tetragonal PdCoPt2 (space group P4/mmm, No. 123)
functional: LDA
average DOS within approximately ±0.2 eV of the Fermi level: 1.509 states/eV per atom
⟨v_F⟩: 2.968 10⁵ m/s
spin polarization ratio near the Fermi energy: -43.54 %
maximum local spin moment: 1.854 μ_B

HfTiCu (space group Cmmm)
functional: HSE06
theoretical VBM–CBM gap: 0.00 eV

trigonal In7GaTe3Se5 (space group P3m1, No. 156), +3% biaxial strain in the (0001) plane
functional: HSE06+D3
volume: 33.1 Å³/atom

trigonal InGa2Al3N6 (space group P3m1, No. 156), -0.75% biaxial strain in the (0001) plane
functional: PBEsol
remark: without LO-TO splitting
highest optical phonon frequency at Γ: 832 1/cm

CH6BF4N3 (space group R3m), at 2 GPa
functional: r²SCAN
average electron effective mass: 2.14 m_e

hexagonal MnWN2 (space group P63/mmc, No. 194)
functional: r²SCAN
theoretical VBM–CBM gap: 0.00 eV

monoclinic Sc4SnSbTe2 (space group P2/m, No. 10), on the lattice of Sc4SnAsTe2
functional: HSE06
theoretical VBM–CBM gap: 0.00 eV

orthorhombic CrRuP (space group Pnma, No. 62)
functional: rSCAN
maximum local spin moment: 3.233 μ_B
median optical excitation energy: 1.952 eV

rhombohedral SrCdSSe (space group R3m, No. 160)
functional: r²SCAN
single-crystal elastic constant C13: 40.81 GPa
single-crystal elastic constant C33: 90.58 GPa
single-crystal elastic constant C44: 23.47 GPa
Poisson's ratio from the Hill-averaged bulk and shear moduli: 0.341
longitudinal sound velocity v_l (polycrystalline): 4.129 km s⁻¹
transverse sound velocity v_t of the polycrystalline aggregate: 2.028 km s⁻¹

LiLa2TaO6 (space group P21/c), at 12 GPa
functional: HSE06
lattice constant a: 5.493 Å
lattice constant b: 5.523 Å
unit cell dimension c: 9.481 Å
mass density: 7.936 g/cm³
nearest-neighbor distance averaged over all atoms: 2.043 Å
minimum first-shell distance around Ta: 1.955 Å
experiment: LiLa2TaO6 (P21/c): a = 5.621, b = 5.776 Å (powder X-ray diffraction, on the paper's own axes)

hexagonal GaAlSe2 (space group P-6m2, No. 187)
functional: r2SCAN+D3(BJ)
heat of formation: -0.75 eV/atom

Cd4SeTe3 (space group P3m1), on the lattice of Cd4STe3
functional: HSE06
theoretical minimum vertical band gap: 1.258 eV